{"compound": "cubic InIr7", "space_group": "Fm-3m, cubic", "system": "neutral B interstitial, 32 atoms/cell", "method": "HISS", "density of states within about 0.4 eV of the Fermi level [states/eV per atom]": 0.502}
{"compound": "ZnCdHg8S4Se6", "space_group": "C222", "method": "PBEsol", "remark": "doubtful: it relaxed to a cell whose proportions differ from the given one's by over 8%", "volume [Å³ per atom]": 26.7}
{"compound": "RuCo2Cu", "space_group": "R3m", "method": "MS0", "remark": "doubtful: it includes the strain energy of another functional's geometry", "formation energy [eV per atom]": 0.07}
{"compound": "rhombohedral InScSe2(11-20) surface", "space_group": "R-3m, rhombohedral", "system": "7.7 Å thick", "method": "HSE06", "surface energy [J/m²]": 0.49}
{"compound": "orthorhombic AgCNS", "space_group": "Pnnm", "system": "Ge substituting for S, 1 in 8", "expt.": "AgCNS (C2/c): band gap = 3.4 eV (powder, nanostructure, diffuse reflectance)", "method": "LDA", "calculated widest gap near the Fermi level [eV]": 0.814}
{"compound": "Ag2In2S3Te", "space_group": "C2", "method": "r2SCAN", "formation energy [eV per atom]": -0.52}
{"compound": "Mg6RhBi2", "space_group": "P-62m", "system": "(10-10) surface, 14.0 Å film", "method": "HSE03", "calculated band gap [eV]": 0.00}
{"compound": "tetragonal SnPd4Ba2Sb3", "space_group": "P-4m2, tetragonal", "system": "neutral Ba vacancy, 30 atoms/cell", "method": "r2SCAN", "mean outward shift of the defect site's first shell of neighbours [Å]": -0.022, "largest shift of a host atom [Å]": 0.095}
{"compound": "orthorhombic NiRhRuTa", "space_group": "Pmmm, orthorhombic", "system": "Ag incorporated on the Ru sublattice, on 1 of 8 sublattice sites", "method": "PBEsol", "substitution energy [eV]": 0.69}
{"compound": "tetragonal In4P2AsSb", "space_group": "I-4, tetragonal", "system": "C incorporated on the As sublattice, on 1 of 5 sublattice sites", "method": "PET-OMat-S (machine-learned potential)", "substitution energy [eV]": 3.17}
{"compound": "orthorhombic Pb2MgSSe2(100) surface", "space_group": "Imm2, orthorhombic", "system": "4.1 Å thick", "method": "PET-MAD-S 1.6 (machine-learned potential)", "surface energy [J/m²]": 0.29}
{"compound": "rhombohedral Zn3Ca2Sr2", "space_group": "R-3m, rhombohedral", "method": "r2SCAN", "volume [Å³ per atom]": 30.6}
{"compound": "trigonal CuAgSr6", "space_group": "P-31c, trigonal", "method": "HSEsol", "density of states within about 0.4 eV of the Fermi level [states/eV per atom]": 0.767}
{"compound": "4Hb-TaSe2", "space_group": "P6_3/mmc, hexagonal", "system": "Cl incorporated on the Se sublattice (site 1 of 2), on 1 of 24 sublattice sites", "method": "r2SCAN", "density of states within about 0.4 eV of the Fermi level [states/eV per atom]": 0.553}
{"compound": "Sn2HfS2Se4", "system": "2D sheet", "method": "HSE06", "ionization potential [eV]": 6.47}
{"compound": "monoclinic SnGe4Si(010) surface", "space_group": "Cm, monoclinic", "system": "slab thickness 6.1 Å, H-passivated", "method": "HSE12s", "calculated smallest direct gap [eV]": 2.049}